1. Nb$_{2}$GaC MAX phase [No. 194]: PET-OMat-S (machine-learned potential) V/N 14.8 A^3/atom
2. SiC [No. 44], +2.25% (010) biaxial strain: r2SCAN V/N 11.3 A^3/atom; vs measured: unstrained SiC (27-layer polytype, R3m): volume = 10.34 Å³/atom (diffraction)
3. Zn$_{6}$SSe$_{2}$Te$_{3}$ [No. 6]: r2SCAN V/N 24.9 A^3/atom
4. Y2Ru2Ga [Immm]: vdW-DF3-opt1 N(E) within ~0.2 eV of E$_{F}$ 0.757 states/eV per atom
5. Ge2SiC [P3m1]: PBEsol V/N 16.3 A^3/atom
6. Ca3AtI5 [R3]: PET-MAD-S 1.6+D3(BJ) (machine-learned potential) bulk modulus B$_{0}$ 13 GPa
7. NbRuCu$_{2}$ [No. 123]: r2SCAN basal-plane resistivity scaling figure of merit (ρ$_{0λ}$) 7.572 10⁻¹⁶ Ω m², out-of-plane (c-axis) ρλ product 15.10 10⁻¹⁶ Ω m²
8. hexagonal InGaO3 [P63/mmc]: LDA G$_{VRH}$ 80.79 GPa, VRH-averaged elastic modulus E 214.1 GPa, elastic stiffness constant C$_{11}$ 303.4 GPa, elastic stiffness constant C$_{12}$ 170.7 GPa, elastic stiffness constant C$_{13}$ 146.1 GPa
9. TiNiGe [No. 62]: r2SCAN longest center-to-vertex distance in the Ge coordination polyhedron 2.677 Å
10. NaAlTe$_{2}$ [No. 164]: PBEsol lowest optical phonon frequency at Γ (imaginary shown as negative) 85.46 cm-1, isotropic average of the lattice thermal conductivity tensor at 300 K 2.366 W/(m K), phonon thermal conductivity κ$_{ph}$ in the plane normal to c at 300 K 2.899 W/(m K), lattice thermal conductivity in the c direction at 300 K 1.301 W/(m K), direction-averaged lattice contribution to the thermal conductivity at 300 K with every element isotopically pure 2.399 W/(m K)
11. Ba$_{2}$CuO$_{2}$F$_{2}$ [No. 139], shear strain of +5.4% between the [110] and [001] directions: WC N(E) within ~0.2 eV of E$_{F}$ 0.109 states/eV per atom, ΔE vs. the undeformed cell 3.801 meV per atom, shear stress 1.434 GPa
12. PbSe$_{2}$ [No. 136]: LDA lowest optical phonon frequency at Γ (imaginary shown as negative) -76.99 cm-1